DFT results

PBE predicts that hexagonal HCdSeCl [P6₃mc] (remark: without LO-TO splitting) has a highest optical phonon frequency at Γ of 2318 1/cm.
GFN1-xTB (tight binding) predicts that SiGe [P-6m2] (remark: without LO-TO splitting) has a highest optical phonon frequency at Γ of 380 1/cm. When Si0.5Ge0.5 (diamond-type random alloy, Fd-3m) is measured, the highest zone-centre phonon is 490 cm⁻¹ (film, 300 K, Raman scattering).
PBE gives beta-NaS (+1% uniaxial strain along [0001]) (remark: without LO-TO splitting) a highest optical phonon frequency at Γ of 431 1/cm. Measurements on unstrained NaS (P63/mmc) find a highest zone-centre phonon of 450 cm⁻¹ (powder, Raman).
EAM (force field) gives MgAg2 [Cmcm] (at 8 GPa) (remark: without LO-TO splitting) a highest optical phonon frequency at Γ of 351 1/cm.
PBEsol predicts that tetragonal BaSe₃ [P4̄2₁m] (-1.5% uniaxial strain along [100]) (remark: without LO-TO splitting) has a highest optical phonon frequency at Γ of 244 1/cm.
PET-OMat-S+D3(BJ) (machine-learned potential) predicts that α-Zr₂N₂S (-2.4% biaxial strain in the (11-20) plane) (remark: without LO-TO splitting) has a highest optical phonon frequency at Γ of 603 1/cm.
PBEsol predicts that Mg3ZnO4 [Cmmm] (+1.2% biaxial strain in the (001) plane) (remark: without LO-TO splitting) has a highest optical phonon frequency at Γ of 544 1/cm.
PET-OMat-S (machine-learned potential) gives orthorhombic InTlAsBr [Fmmm] (remark: without LO-TO splitting) a highest optical phonon frequency at Γ of 205 1/cm.
MACE-MPA-0 (machine-learned potential) gives CuPt-ordered Ga₀.₅Al₀.₅As (remark: without LO-TO splitting) a highest optical phonon frequency at Γ of 330 1/cm.
MACE-MPA-0 (machine-learned potential) predicts that trigonal Ga₂BAs₃ [P3m1] (remark: without LO-TO splitting) has a highest optical phonon frequency at Γ of 420 1/cm.
PBEsol gives hexagonal SnBiAu₂ [P6̄m2] (remark: without LO-TO splitting) a highest optical phonon frequency at Γ of 158 1/cm.
PET-OMat-S (machine-learned potential) predicts that rhombohedral ordered GaSb₀.₂As₀.₈ [R3m] (remark: without LO-TO splitting) has a highest optical phonon frequency at Γ of 254 1/cm.